Q: What does DFT-r2SCAN give for In2Au3As5 (space group R3m)?
A: The atomic volume is 26 Å³/atom.

Q: What does DFT-HSE06 give for ordered Cs0.5K0.5H (space group R3m)?
A: The atomic volume is 27 Å³/atom.

Q: What does DFT-PBEsol give for Y3Sc2Al2N7 (space group I4/mmm)?
A: The atomic volume is 12 Å³/atom.

Q: What does AM05 give for KYTe2 (space group P-3m1)?
A: The atomic volume is 35 Å³/atom.

Q: What does DFT-r2SCAN give for Fr5CuO2S (space group P4/mmm)?
A: The atomic volume is 38 Å³/atom.

Q: What does DFT (LDA) give for TiSi2O6 (space group P-31m)?
A: The atomic volume is 8 Å³/atom.

Task: estimate the rev-vdW-DF2 result for SnPtS2Se2 (space group Cm).
Answer: atomic volume 22 Å³/atom

Task: estimate the HISS result for NaLiHgSiSe4 (space group I-4).
Answer: atomic volume 26 Å³/atom

Task: estimate the DFT-PBEsol result for CsHF (space group C2/m).
Answer: atomic volume 23 Å³/atom

Q: What does DFT-HSE06 give for ZrNbV4 (space group F-43m) (-1% uniaxial strain along [111])?
A: The atomic volume is 15 Å³/atom.

Task: estimate the PET-OMat-S (machine-learned potential) result for SrLaAuSTe2 (space group Cmcm) (+0.8% biaxial strain in the (001) plane).
Answer: atomic volume 30 Å³/atom

Q: What does PET-MAD-S 1.6+D3(BJ) (machine-learned potential) give for SrAlGaPo4 (space group I222)?
A: The atomic volume is 35 Å³/atom.

Task: estimate the DFT-r2SCAN result for MgCd3S3Se (space group Cm).
Answer: atomic volume 26 Å³/atom

Task: estimate the MS-B86bl result for D019 Fe3Ga (-1.6% biaxial strain in the (10-10) plane).
Answer: atomic volume 12 Å³/atom
As measured, unstrained Fe3Ga (Pm-3m) has a volume of 12.45 Å³/atom (diffraction).

Task: estimate the MACE-MPA-0 (machine-learned potential) result for Li3N (space group Pm-3m).
Answer: atomic volume 15 Å³/atom
Experiment gives Li3N (P6/mmm) a volume of 11.36 Å³/atom (diffraction).

Q: What does PET-MAD-S 1.6 (machine-learned potential) give for ordered Sc0.5In0.5N (space group R-3m) (at 4 GPa)?
A: The atomic volume is 12 Å³/atom.